Simulation summary

TiHfCN (P4/mmm, #123) by optB88-vdW -> elastic constant C13 113.7 GPa, elastic constant C33 623.3 GPa, elastic constant C44 189.4 GPa, Poisson's ratio (Hill average) 0.197, longitudinal speed of sound in a polycrystal 7.429 km/s, transverse speed of sound in a polycrystal 4.563 km/s [experimental value: TiHfCN (alloy, Fm-3m): Poisson's ratio = 0.21 (sound velocity)]
InGaS2 (P-6m2), on the lattice of InGaSe2 by PBE+D3(BJ) -> electron effective mass 0.16 m_e